Sc4CoAs [Pnma] was studied in r²SCAN, where its formation energy equals -0.62 eV per atom. Within r²SCAN, Pr2AlTe [Cmcm, no. 63] is found to have a formation energy of -1.08 eV per atom. Within r²SCAN, bismuth arsenate [C2/c, no. 15] is found to have a formation energy of -0.94 eV per atom. In the lab, BiAsO4 (phase not stated) shows a formation enthalpy of -795.21 kJ/mol (298.15 K). Sr2Pb2GdCu3O8 [P4/mmm, no. 123] was studied in r²SCAN, where its formation energy equals -1.90 eV per atom. Within r²SCAN, Sn11MoO24 [Pmmm, no. 47] is found to have a formation energy of -1.87 eV per atom. YNiSi3 [Cmmm, no. 65] was studied in r²SCAN, where its formation energy equals -0.71 eV per atom. Within r²SCAN+U, Fe2WO6 [P42/mnm, no. 136] is found to have a formation energy of -1.91 eV per atom. CaSc5Pd6 [P4/mmm, no. 123] was studied in r²SCAN, where its formation energy equals -0.88 eV per atom. Bi3InO6 [P-1, no. 2] (spin-restricted) was studied in r²SCANh, where its formation energy equals -1.34 eV per atom. Within r²SCAN, Gd3Co4Ge4 [I-43m, no. 217] is found to have a formation energy of -0.54 eV per atom. Ba2Zn6Ge3 [P-62m, no. 189] was studied in r²SCAN, where its formation energy equals -0.36 eV per atom. RbCu2VS4 [Ama2, no. 40] was studied in r²SCAN+rVV10, where its formation energy equals -0.98 eV per atom. Ta2W [I4/mmm] was studied in r²SCAN, where its formation energy equals -0.08 eV per atom. Tb2HfAl9 [P4/mmm, no. 123] was studied in r²SCAN, where its formation energy equals -0.44 eV per atom. ReCo7Pd24 [Pm-3m, no. 221] was studied in r²SCAN, where its formation energy equals 0.01 eV per atom. Within r²SCAN+rVV10, Cr15Ta16O84(SeO4) [R3m, no. 160] is found to have a formation energy of -2.34 eV per atom. YMg3Ni [Cmcm, no. 63] was studied in r²SCAN+rVV10, where its formation energy equals -0.17 eV per atom. Sc3MgCu4 [R-3m, no. 166] was studied in r²SCAN, where its formation energy equals -0.23 eV per atom. Within r²SCAN, LiMoN2 [R3m, no. 160] is found to have a formation energy of -0.62 eV per atom. As measured, LiMoN2 (R3) has a formation enthalpy of -390 kJ/mol (high-temperature calorimetry). Sc5O2 [C2/c] was studied in DFT-LDA, where its formation energy equals -1.91 eV per atom. NaCa26O27 [Fm-3m, no. 225] was studied in r²SCAN0, where its formation energy equals -3.10 eV per atom. zinc hydroxyphosphate [P-1, no. 2] was studied in r²SCAN+rVV10, where its formation energy equals -1.96 eV per atom. Within r²SCAN, MgAl28O42 [R-3] (no spin) is found to have a formation energy of -3.14 eV per atom. Within r²SCAN, Ti3Mn [Immm] is found to have a formation energy of -0.06 eV per atom.